Calculated properties

Compound & Symmetry & Case & Theory & Remark & Result & measured \\
\hline
phenacite-type Li$_{2}$MoO$_{4}$ & - & - & vdW-DF3-opt2 & - & calculated E$_{gap}$ 4.3 eV & - \\
orthorhombic FeOCl & Pmmn & - & DFT-PBE & - & a-axis lattice constant 3.378 angstrom; cell parameter along the b axis 3.694 angstrom; unit-cell parameter c 8.907 angstrom & a = 3.79 Å (on the paper's own axes) \\
orthorhombic Ba$_{2}$GdInTe$_{5}$ & Cmc2$_{1}$ & - & vdW-DF-cx & - & local spin moment on Gd 6.90 μ_B & - \\
orthorhombic Na$_{2}$Ga$_{2}$GeS$_{6}$ & Fdd2 & with r2SCAN cell and atomic positions & DD-RSH-CAM with spin-orbit coupling & - & calculated lowest direct bandgap 4.84 eV & band gap = 3.1 eV (orthorhombic) \\
AlN & - & - & PBE0 & - & electronic contribution to the dielectric constant 4.13 & electronic permittivity = 4.6 \\
smithsonite (ZnCO$_{3}$) & R-3c & - & PBE+D3 & - & second-order elastic constant C$_{33}$ 150 GPa; second-order elastic constant C$_{44}$ 40.6 GPa; second-order elastic constant C$_{66}$ 65.7 GPa & - \\
EuPd2Si2 & I4/mmm & - & PBE+D3 & - & volume per atom 17 Å³ per atom & - \\
ZnBr2 & I41/acd & - & PET-MAD (a learned potential that was trained on r²SCAN), at its own relaxed structure and not DFT's & - & volume per atom 32 Å³ per atom & volume = 29.42 Å³/atom (diffraction) \\
K2SO4 & Pnma & - & PET-OMAD, harmonic, on a structure that the potential relaxed and DFT didn't & without LO-TO splitting & highest-frequency Γ mode without LO–TO splitting 1136 1/cm & highest zone-centre phonon = 1146 cm⁻¹ (powder, Raman) \\
hexagonal close-packed Tc & - & - & r²SCANh & - & second-order elastic constant C$_{33}$ 614 GPa; second-order elastic constant C$_{44}$ 102 GPa; second-order elastic constant C$_{66}$ 136 GPa & - \\
PbBi2S4 & Pnma & - & r²SCAN+D3 & - & volume per atom 25 Å³ per atom & volume = 25.03 Å³/atom (diffraction) \\
A15 Nb$_{3}$Ge & - & - & optB88-vdW & - & heat of formation -0.3 eV per atom & - \\
cubic Y$_{3}$Sc$_{2}$Al$_{3}$O$_{12}$ & Ia-3d & - & revPBE & - & a-axis lattice constant 12.500 angstrom & a = 12.271 Å (diffraction) \\
BeI2 & I41/acd & - & optB88-vdW & - & volume per atom 33 Å³ per atom & volume = 33.01 Å³/atom (diffraction) \\
Ta2AlC MAX phase & P63/mmc & - & AM05 & - & B$_{0}$ 207 GPa & bulk modulus = 251 GPa (MAX phase) \\
monoclinic Ba$_{2}$V$_{4}$Te$_{3}$O$_{18}$ & C2/c & - & vdW-DF3-opt2 & - & a-axis lattice constant 19.918 angstrom; cell parameter along the b axis 5.547 angstrom; unit-cell parameter c 14.729 angstrom; β angle 98.97 degrees & - \\
Al2W3O12 & Pbcn & - & MS2 & - & volume per atom 15 Å³ per atom & - \\
rhombohedral Ag$_{5}$IO$_{6}$ & R-3c & with r2SCAN cell and atomic positions & HISS & - & calculated lowest direct bandgap 1.93 eV & band gap = 1.4 eV (optical) \\
D03 Fe$_{3}$Si & - & - & MS2 & - & heat of formation -0.3 eV per atom & formation enthalpy = -93.8 kJ/mol (298 K) \\
rocksalt UO & - & - & PBE+D3 & - & local spin moment on U 1.48 μ_B & - \\
NaSi3BO8 & P-1 & - & BEEF-vdW & - & second-order elastic constant C$_{33}$ 119 GPa; second-order elastic constant C$_{44}$ 58.9 GPa; second-order elastic constant C$_{66}$ 37.9 GPa & - \\
D022 TiAl3 & I4/mmm & - & B3LYP & - & heat of formation -0.4 eV per atom & formation enthalpy = -142.3 kJ/mol, or -0.3687 eV/atom (γ) \\
RbOs2O6 & Fd-3m & - & vdW-DF2 & - & magnetic moment 0.0 μB/atom & - \\
tetragonal Mo$_{2}$N & I4$_{1}$/amd & - & r²SCAN+D4 & - & local spin moment on Mo 0.00 μ_B & - \\
scheelite SrWO$_{4}$ & I4$_{1}$/a & - & PBEsol, harmonic, on the crystal relaxed again in that & without LO-TO splitting & highest-frequency Γ mode without LO–TO splitting 915 1/cm & highest zone-centre phonon = 921 cm⁻¹ (room-temperature Raman scattering) \\
α-Sn & - & - & rVV10 & - & modulus of elasticity in shear (isotropic) 18.2 GPa; isotropic Young's modulus 46.7 GPa; polycrystalline Poisson's ratio ν 0.280; second-order elastic constant C$_{11}$ 52.2 GPa; second-order elastic constant C$_{12}$ 26.9 GPa; second-order elastic constant C$_{13}$ 26.9 GPa & C11 = 69.1 GPa (α (diamond cubic)), C12 = 33 GPa (inelastic neutron scattering data); Sn (I41/amd): Poisson's ratio = 0.33 (293 K, annealed); Sn (tetragonal, I41/amd): Young's modulus = 49.9 GPa; Sn (β, I41/amd): shear modulus = 18.4 GPa (293 K) \\
orthorhombic AgIO$_{3}$ & Pca2$_{1}$ & - & BEEF-vdW & it relaxed far from the starting structure & volume per atom 18 Å³ per atom & volume = 15.94 Å³/atom (diffraction) \\
delta-VN & - & - & vdW-DF2 & - & a-axis lattice constant 4.227 angstrom & a = 4.14 Å (cF8) \\
orthorhombic BaZnOS & Cmcm & - & DFT-HSE06 & - & heat of formation -1.9 eV per atom & - \\
vacancy-ordered double perovskite Rb$_{2}$TeBr$_{6}$ & - & using the r2SCAN-rVV10 relaxed structure & QSGW with the vertex & - & calculated lowest direct bandgap 3.72 eV & - \\
monoclinic KSb & P2$_{1}$/c & - & DFT-HSE06 & - & calculated lowest direct bandgap 1.21 eV & band gap = 0.9 eV \\
monoclinic WCl$_{4}$ & C2/m & - & BEEF-vdW & - & magnetic moment 0.0 μB/atom & - \\